Computed values

Pt7AuBi2Sb2 (No. 139) by DFT (r2SCAN) -> density of states at the Fermi level with spin-orbit coupling 0.53 per eV per atom
Sr5Sn2Bi (No. 140) by DFT (r2SCAN) (remark: metallic, and in good metals electrons carry most of the heat) -> B/G ratio 1.33, longitudinal sound velocity vL 3.50 km/s, transverse sound velocity 2.15 km/s, Debye sound velocity vD 2.37 km/s, Debye temperature (ΘD) 210 K, minimum phonon thermal conductivity 0.39 W/mK
KNaMg2P2 (No. 99) by r2SCAN shifted to the HSE06 gap -> no(589 nm) 2.81, c-axis refractive index at 589 nm 2.72
C5H10ErNO8 (P21) by r2SCAN+rVV10 -> number of 2p electrons per nitrogen atom in filled states 4.1, nitrogen 2p band centre (filled states only, valence band top at zero) -6.86 eV, number of 1s electrons per hydrogen atom in filled states 0.7, hydrogen 1s band centre (filled states only, valence band top at zero) -5.65 eV, number of 5d electrons per erbium atom in filled states 1.2, erbium 5d band centre (filled states only, valence band top at zero) -3.91 eV
MnPSe3 (manganese phosphorus triselenide) (No. 12) by r2SCAN+rVV10 -> modulus of rigidity 16.9 GPa, Young's modulus E 42.4 GPa, Poisson ratio 0.26, ρ_calc 4.54 g/cm³, bulk modulus (K) 24.6 GPa, universal anisotropic index 3.6; vs experiment: MnPSe3 (R-3): bulk modulus 35 GPa (powder, high-pressure XRD equation of state)
InCrWO6 (No. 163) by r2SCAN+U -> calculated min. direct gap 2.12 eV, bandgap calculated with spin–orbit coupling (SOC) 2.07 eV
Mg3Ru2PtSn3 (No. 189) by DFT (r2SCAN) -> plasma frequency 3.67 eV, Fermi velocity vF (rms) 4.81 ×10⁵ m/s, ρ0λ product 18.5 ×10⁻¹⁶ Ω m², smallest intraband plasma frequency 3.30 eV, max. plasma freq. 3.85 eV, ρλ product along the best axis 17.5 ×10⁻¹⁶ Ω m²
SrPt3Au2 (P6/mmm) by DFT (r2SCAN) (remark: metallic, and in good metals electrons carry most of the heat) -> B/G ratio 2.52, longitudinal sound velocity vL 3.86 km/s, transverse sound velocity 1.97 km/s, Debye sound velocity vD 2.21 km/s, Debye temperature (ΘD) 244 K, minimum phonon thermal conductivity 0.60 W/mK
LaPd6Al12 (No. 166) by DFT (r2SCAN) -> spectral reflectance R(λ) at 450 nm 60 %, spectral reflectance R(λ) at 550 nm 59 %, spectral reflectance R(λ) at 633 nm 57 %, spectral reflectance R(λ) at 650 nm 56 %
Ca2YbBN3 (No. 123) by DFT (r2SCAN) -> total magnetic moment per atom 0.00 Bohr magnetons per atom
Cu3AsTe4 (No. 121) by r2SCAN+rVV10 -> NN Cu–Te separation 2.52 angstrom, NN As–Te separation 2.68 angstrom
double perovskite Nd2CoMnO6 by r2SCAN+U -> second-order elastic constant C11 286 GPa, second-order elastic constant C12 140 GPa, second-order elastic constant C13 135 GPa, second-order elastic constant C22 219 GPa, second-order elastic constant C23 120 GPa, second-order elastic constant C33 294 GPa
LaYPd4 (No. 216) by DFT (r2SCAN) -> ħω_p (intraband, unscreened) 2.96 eV, ħω of the lowest plasmon 9.93 eV, −Re(ε)/Im(ε) at a wavelength of 633 nm 0.27, solar absorptivity of the opaque material 40 %, luminous transmittance of a 10 nm thick film 25 %, absorptive part ε2 of the interband dielectric function averaged from 800 to 2500 nm 46
NaLi2TiCl6 (P1) by r2SCAN+U -> calculated min. direct gap 1.75 eV
SrCuCrSe3 (No. 11) by DFT (r2SCAN) -> mean combined spin moment of each Cr atom and the polarization it induces 3 Bohr magnetons
Ag2OsCl6 (R-3) by r2SCAN+rVV10 -> energy offset ΔE to the next same-spin valence band 0.32 eV